Computed values

- Ni2MnTa [No. 123]: HSE06 calculated band-gap energy 0.00 eV
- CuAu-type copper indium disulfide, ε_[110] = +1%, uniaxial: LDA calculated band-gap energy 0.00 eV; vs measured: unstrained CuInS2 (I-42d): band gap 1.5 eV (optical absorption and thermoreflectance)